Simulation summary

Compound  Space group  System  experiment  Method  Result
thorium diantimonide  P4/nmm, #129  -  -  r2SCAN+rVV10  calculated density 8.94 g/cm³; cohesion energy 4.91 eV/atom; Fermi-level density of states 0.335 per eV per atom
Rb2CuP3S9  P1  -  -  r2SCAN meta-GGA  magnetization M 0.00 μB/atom
double perovskite UMgBa2O6  -  -  -  r2SCAN meta-GGA  calculated Eg (direct) 2.32 eV
V2Mn4AlSi  P4/mmm  -  -  r2SCAN meta-GGA  calculated density 5.80 g/cm³; signed distance to the hull of all other phases (positive above) 22 meV per atom; cohesion energy 4.17 eV/atom; Fermi-level density of states 0.29 per eV per atom
LaSeS  C2/m, #12  start: r²SCAN  -  GW (G0W0@r2SCAN)  calculated bandgap energy 2.65 eV
BaBiF6  R-3  -  -  HSE06 hybrid DFT  calculated Eg (direct) 1.63 eV
LiNbO3-type InFeO3  -  -  -  r2SCAN+U  highest magnetic moment on any atom 3.93 Bohr magnetons; saturation magnetic polarisation Js 0.00 T; energy advantage of parallel spin alignment over the best alternative arrangement -162 meV per magnetic atom
Lu2SbS3Br3  P2_1/m, #11  -  -  r2SCAN+D4  calculated density 5.18 g/cm³; signed distance to the hull of all other phases (positive above) 46 meV per atom
cubic K2TeBr6  Fm-3m  -  -  r2SCAN+rVV10  calculated density 3.80 g/cm³; signed distance to the hull of all other phases (positive above) 23 meV per atom; cohesion energy 2.60 eV/atom
B20 cobalt monosilicide  -  -  -  r2SCAN meta-GGA  smallest principal plasma frequency 0.88 eV; max. eigenvalue of the ωp tensor 0.88 eV; vF (rms) 1.49 10⁵ m/s; ρ0λ 114.2 10⁻¹⁶ Ω m²; ρλ along the best axis 114.2 10⁻¹⁶ Ω m²; highest ρλ among the transport axes 114.2 10⁻¹⁶ Ω m²
AcRa2SbO6  R-3, #148  -  -  HSE06 hybrid DFT  calculated Eg (direct) 5.16 eV
K4Na2Os2O11 (potassium sodium osmium oxide)  P4mm, #99  -  -  r2SCAN meta-GGA  magnetization M 0.00 μB/atom
rutile-type iridium dioxide  -  -  band gap 0 eV (rutile, metallic, no gap)  r2SCANh  calculated bandgap energy 0.00 eV
Ca3Y7Si6 (calcium yttrium silicide)  P-62m, #189  -  -  r2SCAN meta-GGA  magnetization M 0.06 μB/atom
NaMnI4 (sodium manganese iodide)  Cc, #9  -  -  r2SCAN meta-GGA  magnetization M 0.67 μB/atom
GdTh2Sb3  P63/mmc  -  -  r2SCAN+rVV10  bulk elastic modulus 76 GPa
B2 PdLu  -  -  -  r2SCAN meta-GGA  Fermi-level density of states normalized to its average on the fuller side 0.74; electronic density of states (DOS) averaged over the fuller side 0.70 per eV per atom
TiS2I2  C2/m, #12  -  -  r2SCAN+rVV10  formation energy from the elements -0.88 eV/atom
PdSeO3  P21/m  -  volume 15.14 Å³/atom (193 K, diffraction)  r2SCAN+rVV10  volume per atom 15.0 Å^3/atom
ScRb2Se2F  P-3m1, #164  -  -  r2SCAN+rVV10  volume per atom 25.4 Å^3/atom
BaMnTe2O6  R-3, #148  -  -  r2SCAN+U  formation energy from the elements -1.64 eV/atom
Ac2MoH6 (actinium molybdenum hydride)  Fm-3m, #225  -  -  HSE06 hybrid DFT  calculated bandgap energy 0.64 eV
CsMgCu3As2 (cesium magnesium copper arsenide)  Pnma, #62  -  -  a learned potential, which relaxed it where DFT didn't  relaxed volume (MLIP only) 20.76 Å^3/atom; formation energy from geometry optimization with a machine learning interatomic potential alone -0.320 eV/atom; energy above the convex hull after relaxation with a machine-learned potential alone 63 meV per atom
Cu3ScSe3 (copper scandium selenide)  R-3, #148  -  -  r2SCAN meta-GGA  high-frequency dielectric constant ε∞ (r2SCAN) 11.93